{"formula": "MgSiN2", "sg": "P3m1", "case": "+1% biaxial strain in the (0001) plane", "xc": "hybrid DFT (HSE06)", "computed smallest direct gap [eV]": 2.617, "experimental value": "MgSiN2 (Pna21): smallest direct gap = 6.35 eV (film, optical transmittance)"}
{"formula": "monoclinic Ga5AlN6", "sg": "Cm", "xc": "HSE06@PBE", "computed smallest direct gap [eV]": 3.375}
{"formula": "lithium formate monohydrate (LiCH3O3)", "case": "under biaxial strain of -1% in the (001) plane", "xc": "HSE06@PBE", "computed smallest direct gap [eV]": 7.237}
{"formula": "trigonal BAlP2", "sg": "P3m1", "xc": "GW (G₀W₀@PBE)", "computed smallest direct gap [eV]": 2.051}
{"formula": "trigonal ordered W0.5Mo0.5Se2", "sg": "P-3m1", "case": "under biaxial strain of -1.5% in the (0001) plane", "xc": "HSE06@PBE", "computed smallest direct gap [eV]": 2.094, "experimental value": "unstrained W0.5Mo0.5Se2 (alloy, P63/mmc): smallest direct gap = 1.6 eV (80 K, reflectance)"}
{"formula": "InAl2Sb3", "sg": "P3m1", "case": "on the lattice of InGa2Sb3", "xc": "DFT (PBE)", "computed smallest direct gap [eV]": 0.442}
{"formula": "orthorhombic CdZn3S2Te2", "sg": "Cmm2", "xc": "rSCAN", "computed smallest direct gap [eV]": 1.134}
{"formula": "macedonite (PbTiO3)", "xc": "HSEsol", "computed smallest direct gap [eV]": 3.522}